Simulation summary

With MS-PBEl, we obtain for I6SnTlY [P312, no. 149] a cell volume per atom of 49.2 Å3/atom.

Calculations on AuOSY [Cmme, no. 67] with LDA yield a cell volume per atom of 16.7 Å3/atom.

Calculations on CaMo2O4 [I41/amd] with PBEsol yield a cell volume per atom of 11.3 Å3/atom.

Calculations on AsB2Bi [P-4m2, no. 115] with r²SCAN yield a cell volume per atom of 16.9 Å3/atom.

With PBEsol, we obtain for Cu2NiPt [P4/mmm, no. 123] a cell volume per atom of 12.1 Å3/atom.

With PBEsol, we obtain for MnTaV2 [Immm, no. 71] a cell volume per atom of 13.4 Å3/atom.

With LDA, we obtain for full-Heusler AuBa2Sb a cell volume per atom of 32.4 Å3/atom.

Calculations on Ti3Ga5 [Pmmm] with HSE06 yield a cell volume per atom of 15.5 Å3/atom.

With HSE06, we obtain for MgZnHfTiN4 [P2/m] a cell volume per atom of 10.5 Å3/atom.

With r2SCAN-L, we obtain for ClCsLi2Te [I4mm, no. 107] a cell volume per atom of 28.8 Å3/atom.

Experiment gives Se (P21/c) a volume of 30.28 Å³/atom (diffraction). With r2SCAN+D3(BJ), we obtain for selenium [C2/m, no. 12] a cell volume per atom of 29.0 Å3/atom.

Calculations on CdHg2S4Zn [Cm, no. 8] with PET-OMat-S (machine-learned potential) yield a cell volume per atom of 24.9 Å3/atom.

With PBEsol, we obtain for VWZr2 [R-3m, no. 166] a cell volume per atom of 18.1 Å3/atom.

Calculations on Bi2HfMgO6 [R3, no. 146] with MS0 yield a cell volume per atom of 13.5 Å3/atom.

With PBEsol, we obtain for Cu4OS3 [I-42m, no. 121] (at 2.5 GPa) a cell volume per atom of 15.0 Å3/atom.

Calculations on MgSSe4Zn4 [I-4m2, no. 119] (+2% uniaxial strain along [001]) with vdW-DF3-opt2 yield a cell volume per atom of 22.9 Å3/atom.